crystal  symmetry  system  theory  remark  result  expt.
SnPbS2  P4/mmm  -  DFT (PBEsol)  -  volumetric mass density 6.546 g/cm³; average nearest-neighbor distance 2.913 angstrom; unit-cell parameter a 4.121 angstrom; cell length c 5.827 angstrom; mean Pb-site bond distance (CN = 6) 2.914 angstrom  SnPbS2 (teallite, Pnma): density = 6.36 g/cm³ (measured on mineral)
MnRu2Co  P3m1  -  DFT (PBEsol)  -  volumetric mass density 11.04 g/cm³; average nearest-neighbor distance 2.458 angstrom; unit-cell parameter a 2.607 angstrom; cell length c 8.080 angstrom; mean Ru-site bond distance (CN = 12) 2.594 angstrom  -
Sb  Pm-3m  -  DFT (PBEsol)  -  volumetric mass density 7.032 g/cm³; average nearest-neighbor distance 3.064 angstrom; unit-cell parameter a 3.064 angstrom; mean Sb-site bond distance (CN = 6) 3.064 angstrom  a = 3.16 Å (diffraction); Sb (R-3m): density = 6.69 g/cm³ (300 K)
ordered Cd0.25Mg0.75S  Amm2  -  DFT (PBEsol)  -  volumetric mass density 2.698 g/cm³; average nearest-neighbor distance 2.443 angstrom; unit-cell parameter a 4.092 angstrom; b-axis lattice constant 9.661 angstrom; cell length c 9.763 angstrom; mean S-site bond distance (CN = 4) 2.468 angstrom  -
Cd3S2Te  P-3m1  -  DFT (PBE)  -  volumetric mass density 6.288 g/cm³; average nearest-neighbor distance 2.814 angstrom; unit-cell parameter a 4.007 angstrom; cell length c 10.04 angstrom; mean Cd-site bond distance (CN = 6) 2.860 angstrom  -
NiPd  R-3m  -  DFT (PBEsol)  -  volumetric mass density 10.78 g/cm³; average nearest-neighbor distance 2.588 angstrom; unit-cell parameter a 2.653 angstrom; cell length c 12.51 angstrom; mean Pd-site bond distance (CN = 12) 2.620 angstrom  -
Cr3SnP  P-42_1m  -  DFT (PBEsol)  doubtful  volumetric mass density 6.940 g/cm³; average nearest-neighbor distance 2.337 angstrom; unit-cell parameter a 5.508 angstrom; cell length c 4.821 angstrom; mean Sn-site bond distance (CN = 14) 2.922 angstrom  -
AgGaAl  R-3m  -  DFT (PBEsol)  -  volumetric mass density 6.110 g/cm³; average nearest-neighbor distance 2.612 angstrom; unit-cell parameter a 4.288 angstrom; cell length c 20.95 angstrom; mean Ag-site bond distance (CN = 8) 2.623 angstrom  -
MgZnGe2O6  R3  -  DFT (PBE)  -  volumetric mass density 5.378 g/cm³; average nearest-neighbor distance 1.927 angstrom; unit-cell parameter a 5.025 angstrom; cell length c 14.02 angstrom; mean Ge-site bond distance (CN = 6) 1.933 angstrom  -
HgSb  Pbca  -  DFT (LDA)  -  volumetric mass density 9.564 g/cm³; average nearest-neighbor distance 2.751 angstrom; unit-cell parameter a 6.581 angstrom; b-axis lattice constant 8.102 angstrom; cell length c 8.397 angstrom; mean Hg-site bond distance (CN = 5) 2.966 angstrom  -
CuInSi  I4mm  -  rev-vdW-DF2  -  volumetric mass density 6.574 g/cm³; average nearest-neighbor distance 2.664 angstrom; unit-cell parameter a 2.983 angstrom; cell length c 11.72 angstrom; mean Si-site bond distance (CN = 13) 2.945 angstrom  -
cubic BaNbO3  -  biaxial ε∥ = -1%, (001) plane  DFT (PBEsol)  -  volumetric mass density 6.904 g/cm³; average nearest-neighbor distance 2.193 angstrom; smallest first-neighbour distance of niobium 2.019 angstrom; first-shell Nb bond distance (max.) 2.052 angstrom; lattice strain Δd/d0 of the (001) planes 0.601 %  -
ordered GeS0.25Se0.75  Cc  -  r²SCAN+rVV10  -  volumetric mass density 5.068 g/cm³; average nearest-neighbor distance 2.507 angstrom; unit-cell parameter a 7.517 angstrom; b-axis lattice constant 21.73 angstrom; cell length c 5.853 angstrom; β angle of the conventional unit cell 129.9 degrees  -
Ge6S5Se  C2/m  -  DFT (PBE)  -  volumetric mass density 4.575 g/cm³; average nearest-neighbor distance 2.710 angstrom; unit-cell parameter a 12.22 angstrom; b-axis lattice constant 5.469 angstrom; cell length c 7.728 angstrom; β angle of the conventional unit cell 108.4 degrees  -
AgScPt3O8  R3m  -  DFT (PBEsol)  -  volumetric mass density 8.946 g/cm³; average nearest-neighbor distance 2.043 angstrom; unit-cell parameter a 6.166 angstrom; cell length c 14.65 angstrom; mean Sc-site bond distance (CN = 6) 2.177 angstrom  -
Ba2AlNbSe6  P4/mmm  -  DFT (PBE)  -  volumetric mass density 5.377 g/cm³; average nearest-neighbor distance 2.741 angstrom; unit-cell parameter a 5.117 angstrom; cell length c 10.24 angstrom; mean Nb-site bond distance (CN = 6) 2.557 angstrom  -
As3AlB2N6  Amm2  -  rev-vdW-DF2  -  volumetric mass density 3.625 g/cm³; average nearest-neighbor distance 1.676 angstrom; unit-cell parameter a 5.381 angstrom; b-axis lattice constant 2.785 angstrom; cell length c 21.85 angstrom; mean As-site bond distance (CN = 3) 2.021 angstrom  -
InVO4  P-42_1m  -  DFT (PBEsol)  -  volumetric mass density 5.630 g/cm³; average nearest-neighbor distance 1.867 angstrom; unit-cell parameter a 4.818 angstrom; cell length c 5.838 angstrom; mean In-site bond distance (CN = 4) 2.042 angstrom  InVO4 (phase not stated): density = 4.61 g/cm³ (crystalline phase)
Hg6PAs3  R-3m  -  DFT (PBEsol)  -  volumetric mass density 9.477 g/cm³; unit-cell parameter a 8.706 angstrom; cell length c 11.69 angstrom; mean Hg-site bond distance (CN = 4) 2.760 angstrom  -
TiNb3Ir8  P-4m2  -  DFT (PBE)  -  volumetric mass density 15.95 g/cm³; average nearest-neighbor distance 2.725 angstrom; unit-cell parameter a 5.159 angstrom; cell length c 7.292 angstrom; mean Ir-site bond distance (CN = 6) 2.579 angstrom  -
Mn2Co3Ni3  P4mm  -  DFT (PBE)  -  volumetric mass density 8.610 g/cm³; average nearest-neighbor distance 2.494 angstrom; unit-cell parameter a 3.549 angstrom; cell length c 7.086 angstrom; mean Mn-site bond distance (CN = 12) 2.508 angstrom  -
TaMo5N6  P-6m2  -  DFT (PBE)  -  volumetric mass density 10.01 g/cm³; average nearest-neighbor distance 2.187 angstrom; unit-cell parameter a 2.888 angstrom; cell length c 17.10 angstrom; mean Mo-site bond distance (CN = 6) 2.192 angstrom  -
PbSi5C6  P3m1  -  DFT (PBE)  -  volumetric mass density 4.967 g/cm³; average nearest-neighbor distance 1.911 angstrom; unit-cell parameter a 3.194 angstrom; cell length c 15.88 angstrom; mean Pb-site bond distance (CN = 4) 2.183 angstrom  -
LiBiO3  R-3  -  DFT (PBE)  -  volumetric mass density 6.716 g/cm³; average nearest-neighbor distance 2.116 angstrom; unit-cell parameter a 5.534 angstrom; cell length c 14.76 angstrom; mean Bi-site bond distance (CN = 3) 2.121 angstrom  -